DFT results

Task: estimate the r²SCAN+U result for Ti2VO5 [C2/c, monoclinic].
Answer: calculated direct gap E_g^dir 0.67 eV

Task: estimate the r²SCAN+rVV10 result for RbCl [Pm-3m].
Answer: D_calc 3.42 g/cm^3, E_hull (compound itself excluded from the hull) -357 meV per atom and cohesive energy 3.35 eV atom⁻¹
As measured, RbCl (Fm-3m) has a cohesive energy of 3.3 eV per atom. As measured, RbCl (phase not stated) has a density of 2800 kg/m³ (cubic).

Q: What does r²SCAN+U give for MnB2O4 [Pbcn, orthorhombic]?
A: The D_calc is 3.27 g/cm^3 and the E_hull (compound itself excluded from the hull) is 50 meV per atom.

Q: What does r2SCAN give for YNiGe3 [Cmmm]?
A: The calculated electronic band gap is 0.0 eV.
In experiments on it, the band gap is 0 eV (a metal, no gap).

Task: estimate the r2SCAN result for LaFeIrSi2 [I-4m2, tetragonal].
Answer: maximum atomic magnetic moment μ_max 1.76 Bohr magnetons, magnetization 0.00 T, absolute spin polarisation at the Fermi level 0.0 % and energy gain of the FM state over the most stable alternative spin configuration -38 meV per magnetic atom

Task: estimate the PBE result for LaNdAsTe [P21/m].
Answer: average volume per atom 31 Å³/atom

Q: What does r2SCAN give for Tl2SrCr2O8 [R-3m, rhombohedral]?
A: The calculated electronic band gap is 2.7 eV.

Q: What does r2SCAN give for K3SbS3 [R3c]?
A: The average volume per atom is 30 Å³/atom.

Q: What does r²SCAN+U give for K2CoF6 [Fm-3m, cubic] (element: K)?
A: The avg. E_bind of interstitial K is 4.97 eV atom⁻¹, the mean potassium intercalation potential is 4.97 V, the volumetric strain ΔV/V_0 due to filling with K is 23.9 % and the energy of the K-filled structure relative to competing phases is -10 meV per atom.

Q: What does LDA give for Ti4C3N [Pm-3m, cubic]?
A: The net magnetic moment μ is 0.0 μB/atom.

Task: estimate the PBE result for Ag2NdO4 [I4_1/a, tetragonal].
Answer: formation energy from the elements -1.3 eV atom⁻¹

Task: estimate the PBEsol result for MoN [P63/mmc].
Answer: D_calc 7.34 g/cm^3 and density of states at the Fermi level 0.60 per eV per atom
Experimentally, MoN (hexagonal) has a density of 9.18 g/cm³ (theoretical (full) density).

Task: estimate the r²SCAN+rVV10 result for M-Nb2O5 [I4/mmm].
Answer: formation energy from the elements -2.9 eV atom⁻¹
Experiment gives Nb2O5 (phase not stated) a formation enthalpy of -1901.6 kJ/mol, or -2.8155 eV/atom (298 K).

Q: What does HSEsol give for ordered LiIn0.5Ga0.5Te2 [I-4, tetragonal]?
A: The net magnetic moment μ is 0.0 μB/atom.

Q: What does HSE06 give for Cs2MnF5 [P4/mmm]?
A: The calculated electronic band gap is 4.2 eV.

Task: estimate the r2SCAN result for Li8O(BO3)2 [P-1, triclinic].
Answer: formation energy from the elements -2.3 eV atom⁻¹

Q: What does r²SCAN+D4 give for ZrTe3 (zirconium tritelluride) [P2_1/m, monoclinic]?
A: The formation energy from the elements is -0.8 eV atom⁻¹.

Task: estimate the r2SCAN result for MnRuOs3 [P2/m, monoclinic].
Answer: average volume per atom 14 Å³/atom

Q: What does r2SCAN give for Th4C3 [Pm-3m, cubic]?
A: The shear modulus G is 64 GPa and the modulus of elasticity is 163 GPa.

Q: What does HSE06 give for Na2SiN2 [Ibam, orthorhombic]?
A: The calculated direct gap E_g^dir is 3.99 eV.

Q: What does r²SCAN+D4 give for S2O3F4 [P-1, triclinic]?
A: The calculated direct gap E_g^dir is 4.46 eV.

Task: estimate the r²SCAN+U result for CoAlBO4 [I-4, tetragonal].
Answer: maximum atomic magnetic moment μ_max 2.55 Bohr magnetons, magnetization 0.00 T and energy gain of the FM state over the most stable alternative spin configuration -2 meV per magnetic atom

Q: What does BEEF-vdW against the same mixture give for Ba3Si4B4O17 [P1, triclinic] (compare: mixture)?
A: The BEEF-vdW energy relative to the mixture of competing phases is 17 meV per atom.

Q: What does HSE06 give for SrMgBiF [P4/nmm, tetragonal]?
A: The calculated direct gap E_g^dir is 1.40 eV, the D_calc is 5.76 g/cm^3 and the E_hull (compound itself excluded from the hull) is 31 meV per atom.